Computed values

triclinic GaBa [No. 2]
functional: optPBE-vdW
mean atomic volume: 33.8 Å³ per atom

orthorhombic Pb3S2Te [No. 71]
functional: PET-OMAD-S (machine-learned potential)
mean atomic volume: 28.4 Å³ per atom

monoclinic Ag3POSe3 [No. 8]
functional: DFT-PBEsol
mean atomic volume: 22.0 Å³ per atom

tetragonal AlFe2Ge [No. 123], P4/mmm order with 67% unlike pairs
functional: DFT-PBEsol
mean atomic volume: 11.4 Å³ per atom

hexagonal SiO2 [No. 180]
functional: MACE-MPA-0+D3(BJ) (machine-learned potential)
mean atomic volume: 13.8 Å³ per atom
measured: volume = 13.23 Å³/atom (diffraction)

C14 TiCr2 [P63/mmc]
functional: rMS-RPBEl
mean atomic volume: 13.2 Å³ per atom
measured: volume = 14.05 Å³/atom (diffraction)

tetragonal Pd2PtFeMn2 [No. 99], +3% uniaxial strain along [110]
functional: DFT-PBEsol
remark: not the ground state
mean atomic volume: 14.1 Å³ per atom

RbCdInCl6 [P312]
functional: PET-MAD-S 1.6+D3(BJ) (machine-learned potential)
mean atomic volume: 30.7 Å³ per atom

orthorhombic PtPd2Sc3Li3Si3 [No. 44]
functional: PET-OMAD-S (machine-learned potential)
mean atomic volume: 14.5 Å³ per atom

orthorhombic Nb6HfC2N5 [No. 44], at 16 GPa
functional: DFT-PBEsol
mean atomic volume: 10.3 Å³ per atom

trigonal CuNiCo [No. 156]
functional: EAM (force field)
mean atomic volume: 11.3 Å³ per atom

tetragonal Mg4Na2KCsAs4 [No. 107]
functional: DFT-PBEsol
mean atomic volume: 26.7 Å³ per atom

trigonal Fe2MgBa3O9 [No. 164]
functional: DFT-HSE06
mean atomic volume: 12.3 Å³ per atom

cubic BiLiCs2I6 [No. 225]
functional: DFT-r2SCAN
mean atomic volume: 44.2 Å³ per atom

Ca3Ti2O7 [I4/mmm]
functional: PET-MAD-S 1.6 (machine-learned potential)
mean atomic volume: 12.0 Å³ per atom

cubic ordered ScAs0.75P0.25 [No. 221]
functional: DFT-PBEsol
mean atomic volume: 19.4 Å³ per atom

monoclinic CCl3F3Si [No. 12], +2.4% uniaxial strain along [100]
functional: r2SCAN+D3(BJ)-ATM
mean atomic volume: 21.1 Å³ per atom
measured: unstrained CCl3F3Si (C2/m): volume = 21.24 Å³/atom (diffraction)

tetragonal Hg4Au [No. 139]
functional: HSE12s
mean atomic volume: 22.8 Å³ per atom

cubic LuF3 [No. 221], +2.4% uniaxial strain along [001]
functional: DFT-PBEsol
mean atomic volume: 19.8 Å³ per atom

MnFe2 [Fmmm], -0.8% biaxial strain in the (001) plane
functional: DFT-PBEsol
mean atomic volume: 10.6 Å³ per atom

cubic CdUBa2O6 [No. 225]
functional: DFT-r2SCAN
mean atomic volume: 16.2 Å³ per atom

tetragonal Ga6InP7 [No. 119], +2% biaxial strain in the (110) plane
functional: PET-OMat-S (machine-learned potential)
mean atomic volume: 22.1 Å³ per atom

monoclinic CoSm2Ge2 [No. 12]
functional: DFT-PBE
mean atomic volume: 21.0 Å³ per atom

orthorhombic VSi2C3 [No. 36]
functional: PET-OMat-S (machine-learned potential)
mean atomic volume: 10.9 Å³ per atom